Simulation summary

According to HSE06@PBE, MgZnSe₂ in R3̄m, #166 has a calculated minimum vertical band gap of 1.455 eV.

At the r²SCAN level, Mg₆Sb₃As in R3̄m, #166 (external pressure of 3 GPa) shows a dilatation ΔV/V of -5.632 %.

According to GGA-PBEsol, PbSi₃C₂Ge₂ in P3m1, #156 (external pressure of 4 GPa) has a mean density of states in a window of roughly ±0.2 eV centred on E_F of 0.211 states/eV per atom.

At the GGA-PBE level, SiSn in Imm2, #44 (+1.2% equibiaxial strain in (001)) shows a maximum distance from Si to its first-shell neighbors of 2.644 Å and a strain perpendicular to the (001) plane of -0.976 %.

At the GGA-PBE level, PbZrO2Se in P4/mmm shows a heat of formation of -1.85 eV atom⁻¹.

At the GGA-PBE level, chalcopyrite MgSiAs2 in I-42d shows a calculated band gap E_g of 1.16 eV. Experimentally, it has a band gap of 1.83 eV.

At the WC level, Hf₂ZrTiN₄ in Cmmm, #65 shows a mean density of states in a window of roughly ±0.2 eV centred on E_F of 0.351 states/eV per atom.

According to GGA-PBE, Ba₂SrTi₃O₉ in Cmmm, #65 has a calculated minimum vertical band gap of 1.923 eV.

According to GGA-PBEsol, Sr₃TiRuO₇ in I4mm, #107 (-1.5% equibiaxial strain in (110)) has a mean density of states in a window of roughly ±0.4 eV centred on E_F of 0.280 states/eV per atom, an electron spin polarization in an energy window around E_F of 3.03 %, a strain energy per atom of 5.470 meV per atom and an average in-plane normal stress (+ tensile, − compressive) of -4.614 GPa.

According to GGA-PBEsol, NiCu₅ in C2/m, #12 has a mean density of states in a window of roughly ±0.2 eV centred on E_F of 0.415 states/eV per atom.

At the PBE+U level, Gd₂VB₂ in Pnma, #62 shows a net magnetic moment μ of 2.69 μB/atom.

According to rev-vdW-DF2, ZrSnPtSe₆ in R3, #146 (-0.8% equibiaxial strain in (0001)) has a mean atomic volume of 24.6 A^3/atom.